Calculated properties

| Formula | Space group | System | Theory | Remark | Result | measured |
|---|---|---|---|---|---|---|
| KCdVO₄ | Cmcm | - | DFT-r2SCAN | - | density 4.32 g/cm³; energy above competing phases 24 meV/atom; cohesive energy 4.76 eV/atom | - |
| NaCa12Sn4SbTe18 | Cm | - | DFT-r2SCAN | - | magnetic moment 0.00 μB per atom | - |
| Ni₂Si | Pnma | - | DFT-r2SCAN | - | root-mean-square Fermi velocity 3.97 10⁵ m/s; plasma frequency along a 4.47 eV; plasma frequency along b 4.50 eV; plasma frequency along c 4.16 eV | - |
| HoCoSn | Pnma | - | DFT-r2SCAN | - | shear modulus 51 GPa; Young's modulus 127 GPa | - |
| FeAsO₄ | I4̄ | - | r²SCAN+U | - | formation energy -1.50 eV per atom | FeAsO4 (P21/c): formation enthalpy = -899 kJ/mol (298.15 K, calorimetry) |
| Ca₂AuSb | Fm3̄m | - | DFT-r2SCAN | - | bulk modulus 49 GPa | - |
| CuBSe₂ | C222 | - | r²SCAN+rVV10 | - | density 5.76 g/cm³; cohesive energy 4.11 eV/atom | - |
| YAg₈Al₄ | I4/mmm | (1 0 1) face | DFT-r2SCAN | - | surface energy 1.15 J/m² | - |
| InV₂O₅ | Cmcm | - | DFT-r2SCAN | - | elongation of the equilibrium shape 1.1; flatness of the equilibrium shape 1.13; share of the equilibrium shape on its main form of face 58 %; mean surface energy of the equilibrium shape 0.93 J/m²; formation energy of a 5 nm particle -2.260 eV per atom; sphericity of the equilibrium shape 0.86 | - |
| Cu₃Ga₇Al₄(NH₃)₄Se₁₈ | C2 | - | DFT-HSE06 | - | theoretical band gap 1.47 eV | - |
| ScAlO₃ | Pnma | (1 0 0) face | DFT-r2SCAN | - | ionization energy 7.56 eV | - |
| SnTe | Cmcm | - | DFT-HSE06 | - | theoretical band gap 0.21 eV | SnTe (NaCl type, Fm-3m): band gap = 0.18 eV (at L) |
| Ti₂ON | I4₁/amd | (1 0 0) face | the study of adsorption in HSE06+D4 (starting from r²SCAN's structures) | - | adsorption energy of H by HSE06+D4 -0.34 eV | - |
| Zn₃B₂N₄ | R3̄m | (0001) face | DFT-r2SCAN | - | surface energy 0.13 J/m² | - |
| Ca₄Fe₁₄O₂₅ | P321 | - | r²SCAN+U | - | bulk modulus 161 GPa | - |
| Y₃InS | Pnma | - | r²SCAN+rVV10 | - | formation energy -1.24 eV per atom | - |
| KBiS₂ | Fd3̄m | - | r²SCAN+rVV10 | - | volume 26.5 Å³ per atom | KBiS2 (R-3m): volume = 27.18 Å³/atom (293 K, diffraction) |
| Zr₃C₂As₂ | R3̄m | - | DFT-r2SCAN | - | bulk modulus 161 GPa | - |
| Mg₂RuCl₆ | R3̄ | (0001) face | r²SCAN+rVV10 | - | ionization energy 5.79 eV | - |
| RbHf3N4 | P63mc | - | DFT-PBEsol | - | formation energy -1.46 eV per atom | - |
| MnFeCo₂ | P4/mmm | - | DFT-r2SCAN | - | spin polarisation of the current, negative for the minority spin 89 %; lowest plasma frequency of any direction 4.42 eV; highest plasma frequency of any direction 4.60 eV; resistivity times mean free path 14.9 10⁻¹⁶ Ω m²; resistivity times mean free path, along the best axis 13.8 10⁻¹⁶ Ω m²; resistivity times mean free path, along the worst axis 15.6 10⁻¹⁶ Ω m² | - |
| Ag2CuSeBr2 | Imm2 | - | DFT-r2SCAN | - | shear modulus 6 GPa; Young's modulus 16 GPa | - |
| Y₃Cu₄Si₄ | Immm | - | DFT-r2SCAN | - | bulk modulus 114 GPa | - |
| Na₃Ga₃SiSe₈ | P422 | - | DFT-HSE06 | - | theoretical band gap 2.68 eV | - |
| V₄Re | I4/m | - | DFT-r2SCAN | - | bulk modulus 231 GPa | - |
| Cs8Na4La4H8OF14 | Pmm2 | - | r²SCAN+U ΔSCF, scaled to measurement | - | estimated energy of Ce³⁺'s lowest 4f-5d absorption 1.91 eV | - |
| TaSi₂P₂SeS | Pnma | (1 0 0) face | DFT-r2SCAN | - | surface energy 0.04 J/m² | - |
| Zr₅Si₃C | P6₃/mcm | (112̄2) face | DFT-r2SCAN | - | work function 3.49 eV | - |
| AlSi₄C₄N | Cmc2₁ | - | DFT-r2SCAN | - | bulk modulus 224 GPa | - |
| Cr₅IrTa₆O₂₄ | P2/m | - | r²SCAN+U | the magnetic order is undecided | magnetic moment 0.08 μB per atom | - |
| Zr2Si3S | Cmcm | - | DFT-r2SCAN | - | magnetic moment 0.00 μB per atom | - |
| Mg₂HgZn₂S₅ | C2 | S-site P (PS) | the study of a defect (r²SCAN+rVV10, along one configuration coordinate) | - | room-temperature width of the acceptor's emission band 0.39 eV; defect's Huang-Rhys factor 13.8 | - |